Calculated properties

| Formula | Space group | System | Theory | Remark | Result | measured |
|---|---|---|---|---|---|---|
| TbIrGe | Pnma | - | r2SCAN | 4f moments left out | magnetization M 0.0 μB per atom | - |
| Zr2BeBN | R3m | - | PBEsol | - | G-modulus 178 GPa; E 419 GPa | - |
| Sr5Se14 | P-4 | - | r²SCAN+rVV10 | - | mean atomic volume 26 Å3/atom | - |
| Na2NiBeGa4As3 | P6_3/mmc | - | r2SCAN | - | theoretical E_gap 0.0 eV | - |
| Ni5Pd3O12 | R3 | - | r²SCAN+U with the gap of HSE06, with independent particles | - | k_film(365 nm) 1.49; 365 nm refractive index (RI) of the film 3.77 | - |
| Cu2ZnBSe3Cl | Pmn2_1 | - | HSE06 | - | theoretical smallest direct band-gap energy Eg,dir 2.16 eV | - |
| Ni2RuIr2 | C2/m | - | r²SCAN+rVV10 | - | magnetization M 0.0 μB per atom | - |
| Li2CuSi | F-43m | spin-orbit: if heavy | linear response in r²SCAN | - | λep 0.33 | - |
| Zn3MnO4 | P-43m | - | r²SCAN+U | - | heat of formation -1.8 eV per atom | - |
| ordered Sn0.5Ge0.25Si0.25 | I-42d | - | HSE06 | - | theoretical E_gap 0.6 eV | - |
| ordered Mg0.5Cd0.5S | Pmc2_1 | - | HSE06 | - | magnetization M 0.0 μB per atom | - |
| Li2Ti3Pt2AuIn3 | I-4m2 | - | HSEsol | without LO-TO splitting | highest Γ-point phonon frequency 412 cm^-1 | - |
| Li2NiCuH6 | Fm-3m | spin-orbit: if heavy | anisotropic Eliashberg theory in r²SCAN | - | anisotropic Migdal–Eliashberg critical temperature Tc (r²SCAN, SOC-corrected where applicable) 6.1 K | - |
| Rb7Pd6Se12I | R3m | - | HSE06 | - | heat of formation -0.8 eV per atom | - |
| vysotskite (PdS) | P42/m | - | r²SCAN+rVV10 | - | mean atomic volume 17 Å3/atom | volume 17.07 Å³/atom (diffraction) |
| GaAl4As5 | P3m1 | - | HSE06 | - | theoretical smallest direct band-gap energy Eg,dir 2.17 eV; theoretical band-gap energy (incl. SOC) 2.03 eV | - |